With PBEsol, we obtain for K2PtBr4 (P4/mmm) (+2% biaxial strain parallel to (001), zero out-of-plane strain) (remark: doubtful) a m_h* (harmonic average over directions) of 3.656 m_0.
With PBEsol, we obtain for omega-phase Ti ([11-20], [0001] shear strain component = +0.75%) a theoretical energy gap of 0.00 eV. When unstrained Ti (P63/mmc) is measured, the band gap is 0 eV (a metal, no gap).
With PET-OMAD-S (machine-learned potential), we obtain for Al2PSb (P3m1) an elastic stiffness constant C44 of 26.03 GPa, a Poisson's ratio ν_H in the Hill approximation of 0.294, an empirically predicted hardness H_V of 4.494 GPa, a v_L (polycrystal) of 5.391 km s⁻¹, an aggregate shear-wave velocity V_S of 2.913 km s⁻¹ and a Debye temperature from elastic constants of 333.4 K.
Calculations on SnGe (F-43m) (+1.6% biaxial strain in the (001) plane) with PBEsol yield a compression modulus of 49 GPa.
Calculations on Pb2HgTe3 (P-3m1) with WC yield a G_VRH of 12.49 GPa, a VRH-averaged elastic modulus E of 34.63 GPa, an elastic stiffness constant C11 of 67.89 GPa, an elastic stiffness constant C12 of 45.84 GPa, an elastic stiffness constant C13 of 41.04 GPa and an elastic stiffness constant C33 of 63.90 GPa.
Calculations on IrF3 (R-3c) with PBEsol (remark: doubtful) yield a volume per atom of 12.1 A^3/atom. In experiments on IrF3 (R-3c), the volume is 12.13 Å³/atom (diffraction).
Calculations on hcp Zn (P63/mmc) (+4.5% biaxial strain in the (11-20) plane) with PBEsol (remark: doubtful) yield a length of lattice vector c of 5.117 Å, a first-shell Zn bond distance (max.) of 3.038 Å and a relative change in the (11-20) interplanar spacing of -1.412 %. When unstrained Zn (P63/mmc) is measured, a = 2.66, c = 4.93 Å.
Calculations on gamma-TiAl (P4/mmm) with vdW-DF-cx yield a volume per atom of 15.9 A^3/atom.
With r2SCAN, we obtain for Y2ScInN4 (P4mm) a m_h* (harmonic average over directions) of 0.402 m_0.
With revTPSS, we obtain for rock-salt ScSb a volume per atom of 24.9 A^3/atom. Experiment gives it a volume of 24.87 Å³/atom (diffraction).
Calculations on NbZr2CN2 (P3m1) with PBEsol yield a frequency of the lowest Γ-point optical mode (negative values denote imaginary frequencies) of 142.9 cm-1, a phonon-limited in-plane resistivity ρ_ab at 300 K of 26.86 micro-ohm cm, a phonon resistivity ρ_ph parallel to c at T = 300 K of 22.91 micro-ohm cm, a λ_ep of 0.861 and an electron mean free path (EMFP) at 300 K of 4.081 nm.
Calculations on rutile ZnF2 (P42/mnm) (at 8 GPa) with PBEsol yield a relative change in volume ΔV/V_0 of -5.963 %.